Q: What does DFT-PBEsol give for a neutral Ar interstitial in Mg3Sc4Ru [P4/mmm] (pure-element reservoirs, 32-atom supercell)?
A: The E_f is 4.9 eV.

Task: estimate the DFT-r2SCAN result for CoAl [P213].
Answer: incompressibility 182 GPa
In experiments on CoAl (Pm-3m), the bulk modulus is 162 GPa.

Q: What does sX-LDA give for ilmenite-type NiTiO3 (remark: not the ground state)?
A: The computed maximum bandgap in the neighbourhood of the Fermi energy is 4.652 eV, the computed occupied-unoccupied gap is 4.652 eV and the max. atomic spin moment m_s is 1.796 μB.
When it is measured, the ordered moment is 2.25 μB (powder, for Ni, neutron diffraction).

Task: estimate the SevenNet-l3i5 (machine-learned potential) result for Nb3MoCoNiCu2 [Pmm2] (remark: doubtful: it relaxed to a cell whose proportions differ from the given one's by over 8%).
Answer: atomic volume 14 Å3/atom

Task: estimate the DFT-r2SCAN result for a substitutional Zn impurity at the Li site in ordered K0.5Li0.5CuBr2 [I222] (1/4 substitution).
Answer: substitutional energy 3.8 eV

Q: What does DFT-HSE06 give for ordered Hf0.5Zr0.5Zn2 [Immm]?
A: The density of states N(E) averaged over approximately E_F ± 0.2 eV is 0.480 states/eV per atom.

Task: estimate the DFT (LDA) result for a substitutional Si impurity at the As site (site 2 of 2) in Ba2GeAs2 [P21/c] (1/16 substitution) (remark: doubtful: the moment doesn't fit the electron count, so bands are partly filled on this k-mesh).
Answer: total spin moment per cell 0.650 μB and max. atomic spin moment m_s 0.165 μB

Task: estimate the DFT-PBEsol result for Pd substituting for Si in Fe5Si3 [P63/mcm] (8.33% Pd).
Answer: density of states N(E) averaged over approximately E_F ± 0.4 eV 0.888 states/eV per atom, spin polarization around the Fermi energy -37.87 %, total spin moment per cell 32.94 μB and max. atomic spin moment m_s 2.389 μB

Task: estimate the DFT-r2SCAN result for a neutral Li interstitial in ZrSnS3Te [P3m1] (24 atoms/cell).
Answer: density of states N(E) averaged over approximately E_F ± 0.4 eV 0.246 states/eV per atom

Task: estimate the DFT-PBEsol result for a sheet of NbWSnS6.
Answer: density of states N(E) averaged over approximately E_F ± 0.4 eV 0.347 states/eV per atom

Task: estimate the optB88-vdW result for a substitutional Zn impurity at the Au site in Au2AgIn2Sn [P-4m2] (1/8 substitution) (remark: doubtful: it includes the strain energy of another functional's geometry).
Answer: substitutional energy 0.5 eV

Task: estimate the PET-OMat-S (machine-learned potential) result for Rb2HgGeSe4 [I-42m].
Answer: frequency of the lowest Γ-point optical mode (negative values denote imaginary frequencies) 35.84 cm^-1

Q: What does DFT-r2SCAN give for the (101) surface of Co5BSi2 [I4/mcm] (9.6 Å film)?
A: The density of states N(E) averaged over approximately E_F ± 0.2 eV is 0.494 states/eV per atom, the spin polarization around the Fermi energy is -28.18 % and the max. atomic spin moment m_s is 1.498 μB.

Q: What does PBEsol+DMFT give for a substitutional Ni impurity at the Ta site (site 1 of 2) in BiTaO4 [P-1] (1/4 substitution)?
A: The largest screened d-shell local moment in the paramagnetic phase is 0.106 μB and the largest unscreened (instantaneous) d-shell local moment is 1.210 μB.

Task: estimate the MS-PBEl result for a (101) slab of Sc3PdGa2 (around 9 Å thick, {310} surface in the parent cubic setting).
Answer: density of states N(E) averaged over approximately E_F ± 0.2 eV 0.690 states/eV per atom

Q: What does DFT-r2SCAN give for neutral interstitial Cd in ordered Cd0.6Hg0.4Te [Cm] (pure-element reservoirs, 30-atom supercell)?
A: The E_f is 0.7 eV.

Q: What does DFT-r2SCAN give for the (110) surface of RbKAuAs [Ama2] (9.7 Å film) (remark: doubtful: it includes the strain energy of another functional's geometry)?
A: The surface energy per unit area is 0.5 J/m2.

Q: What does DFT-PBEsol give for a substitutional Hf impurity at the W site in W2Fe3Si [P63/mmc] (25% Hf substitution)?
A: The lattice constant a is 4.741 Å, the c-axis lattice parameter is 7.654 Å, the mean dopant-site bond length (CN = 16) is 2.819 Å and the relative change in mean atomic volume is 3.175 %.

Q: What does HISS give for the (100) face of Zn2GaNO2 [Cmc21] (thickness t = 14.4 Å)?
A: The IP is 6.7 eV.

Task: estimate the GLLB-SC result for an isolated sheet of As2Se3 [P-3m1] (1-layer-thick film).
Answer: effective mass of electrons 0.12 m0

Q: What does DFT-r2SCAN give for Li3AlCu12 [Im-3m]?
A: The atomic volume is 12 Å3/atom.

Q: What does r²SCAN+rVV10 give for ordered PdGe0.5Si0.5 [P21] (remark: doubtful: it includes the strain energy of another functional's geometry)?
A: The E_f is -0.3 eV/atom.

Q: What does DFT-HSE06 give for a neutral Al vacancy (next to 11 Al and 1 Cu) in CuAl7 [P1] (32-atom cell, Cu-rich) (remark: doubtful: it includes the strain energy of another functional's geometry)?
A: The E_f is 0.5 eV.

Task: estimate the DFT-HSE06 result for the (10-10) face of Ru3Ir [P63/mmc] (thickness t = 9.3 Å).
Answer: computed energy band gap 0.0 eV

Task: estimate the MVS result for Hf6CN2 [P-31m].
Answer: density of states N(E) averaged over approximately E_F ± 0.4 eV 0.592 states/eV per atom

Q: What does DFT-HSE06 give for a substitutional Zn impurity at the Cu site in TaNb4Cu4Si4 [I4/m] (1/8 substitution)?
A: The density of states N(E) averaged over approximately E_F ± 0.4 eV is 0.233 states/eV per atom.

Q: What does r²SCAN+rVV10 give for a neutral Ca vacancy in CaAl2Si2 [P63/mmc] (30 atoms/cell)?
A: The density of states N(E) averaged over approximately E_F ± 0.4 eV is 0.235 states/eV per atom.

Task: estimate the WC result for the (10-10) face of NaSrBi [P-62m] (thickness t = 21.6 Å).
Answer: IP 2.4 eV

Task: estimate the r²SCAN+rVV10+SOC result for a neutral Te vacancy (site 1 of 3) in a sheet of ordered W0.5Mo0.5Se0.5Te1.5 (pure-element reservoirs, 36-atom supercell) (remark: doubtful: it includes the strain energy of another functional's geometry).
Answer: E_f 2.6 eV

Task: estimate the DFT-PBEsol result for Y6Ga2Al [P-62m] (remark: without LO-TO splitting).
Answer: maximum zone-center phonon frequency (no LO-TO splitting) 276 cm^-1

Task: estimate the DFT-PBEsol result for neutral interstitial As in La2Ir4GeAs3 [P-4m2] (30 atoms/cell).
Answer: density of states N(E) averaged over approximately E_F ± 0.4 eV 0.507 states/eV per atom

Q: What does GW (G₀W₀@r²SCAN) give for SrAgTeF [P4/nmm]?
A: The computed minimum direct band gap is 2.451 eV.